At the DFT-HSE06 level, half-Heusler LiZnAs in F-43m shows a calculated smallest valence-to-conduction band gap at the same k-point of 1.660 eV. Experimentally, it has a band gap of 1.5 eV (direct).
According to DFT-HSE06, half-Heusler ScNiSb (+1% biaxial strain in the (111) plane) has a calculated smallest valence-to-conduction band gap at the same k-point of 1.628 eV.
According to GW (G₀W₀@LDA), rock-salt CaS in Fm-3m (at 2 GPa) has a calculated smallest valence-to-conduction band gap at the same k-point of 4.933 eV. Measurements on CaS (NaCl type, Fm-3m) at ambient pressure find a smallest direct gap of 5.34 eV (single crystal, 2 K, direct gap at X point).
At the WC level, half-Heusler ZrCoSb in F-43m shows a calculated smallest valence-to-conduction band gap at the same k-point of 1.771 eV.
At the GW (G₀W₀@PBE) level, InAl3N4 in P3m1 shows a calculated smallest valence-to-conduction band gap at the same k-point of 2.588 eV.
At the DFT-PBE level, BaAlGeH in P3m1 (+1.6% uniaxial strain along [0001], other dimensions held) shows a calculated smallest valence-to-conduction band gap at the same k-point of 1.181 eV.
According to GLLB-SC, matlockite-type BaFI in P4/nmm has a calculated smallest valence-to-conduction band gap at the same k-point of 6.442 eV.
At the DFT-PBEsol level, AlBN2 in P3m1 (-2.25% uniaxial strain along [1-100], other dimensions held) shows a calculated smallest valence-to-conduction band gap at the same k-point of 5.070 eV.
At the DFT-PBE level, GeSi7 in R3m shows a calculated smallest valence-to-conduction band gap at the same k-point of 1.282 eV.
At the DFT-PBEsol level, KO3Br in R3m (+3.6% biaxial strain in the (0001) plane) shows a calculated smallest valence-to-conduction band gap at the same k-point of 3.704 eV.
According to DFT-HSE06, c-BAs (+2.25% biaxial strain in the (001) plane) has a calculated smallest valence-to-conduction band gap at the same k-point of 3.769 eV. Experimentally, unstrained BAs (F-43m) has a smallest direct gap of 4.12 eV (298 K, ellipsometry).
According to DFT (LDA), Al3PSb2 in I-4m2 has a calculated smallest valence-to-conduction band gap at the same k-point of 0.785 eV.
At the GW (G₀W₀@PBE) level, K2Te in Fm-3m shows a calculated smallest valence-to-conduction band gap at the same k-point of 3.792 eV.
According to GW (G₀W₀@LDA), brucite MgH2O2 (+3% biaxial strain in the (0001) plane) has a calculated smallest valence-to-conduction band gap at the same k-point of 7.293 eV.
According to GW (G₀W₀@PBE), cubic Li3Bi in Fm-3m has a calculated smallest valence-to-conduction band gap at the same k-point of 1.766 eV.
At the DFT-PBEsol level, hexagonal Li3P in P63/mmc shows a calculated smallest valence-to-conduction band gap at the same k-point of 2.050 eV.
According to GW (G₀W₀@PBE), zincblende ZnS (+3% uniaxial strain along [001]) has a calculated smallest valence-to-conduction band gap at the same k-point of 3.267 eV. As measured, unstrained ZnS (zincblende, F-43m) has a band gap of 3.66 eV (300 K).
At the DFT-HSE06 level, RbScS2 in R-3m shows a calculated smallest valence-to-conduction band gap at the same k-point of 3.760 eV.
At the HSE06@PBE level, CaSnN2 in R-3m shows a calculated smallest valence-to-conduction band gap at the same k-point of 1.968 eV.
According to HSE06@PBE, B2AsSb in R3m (+0.75% uniaxial strain along [0001]) has a calculated smallest valence-to-conduction band gap at the same k-point of 2.197 eV.
At the HSE06@PBE level, CsO in Immm shows a calculated smallest valence-to-conduction band gap at the same k-point of 3.433 eV.
At the DFT-HSE06 level, α-LiMgN in F-43m shows a calculated smallest valence-to-conduction band gap at the same k-point of 3.640 eV. Experiment gives LiMgN (alloy, Fm-3m) a band gap of 3.2 eV (photoacoustic spectroscopy).
At the DFT-PBE level, Sc4C3 in R-3m shows a calculated smallest valence-to-conduction band gap at the same k-point of 0.226 eV.
At the HSE06@PBE level, zincblende GaN in F-43m shows a calculated smallest valence-to-conduction band gap at the same k-point of 3.010 eV. Measurements on it find a band gap of 3.3 eV (cubic).
At the PBEsol+D3 level, KZnSb in P-6m2 shows a calculated smallest valence-to-conduction band gap at the same k-point of 0.639 eV.
According to GW (G₀W₀@PBE), rock-salt CaSe in Fm-3m (+1.5% uniaxial strain along [001]) has a calculated smallest valence-to-conduction band gap at the same k-point of 4.628 eV. Measurements on unstrained CaSe (Fm-3m) find a smallest direct gap of 4.9 eV.
At the HSE06@PBE level, RuSe2 in Pa-3 (at 4.5 GPa) shows a calculated smallest valence-to-conduction band gap at the same k-point of 1.106 eV.
At the DFT-PBEsol level, cubic BN shows a calculated smallest valence-to-conduction band gap at the same k-point of 8.790 eV. Experiment gives BN (hexagonal (h-BN), P63/mmc) a smallest direct gap of 6.4 eV (film, 300 K, photocurrent spectroscopy).
According to LDA+SOC, half-Heusler YNiSb (+1.2% biaxial strain in the (001) plane) has a calculated smallest valence-to-conduction band gap at the same k-point of 1.064 eV.
At the WC level, B2 RbBr shows a calculated smallest valence-to-conduction band gap at the same k-point of 4.207 eV. Experimentally, RbBr (rock salt, Fm-3m) has a band gap of 7.2 eV (mostly low-temperature values).
According to HSE06@PBE, Li8PbO6 in R-3 has a calculated smallest valence-to-conduction band gap at the same k-point of 4.209 eV.
According to DFT-PBEsol, rocksalt BaSe has a calculated smallest valence-to-conduction band gap at the same k-point of 2.027 eV. Experimentally, BaSe (Fm-3m) has a smallest direct gap of 3.66 eV (NaCl structure, 2 K, at X).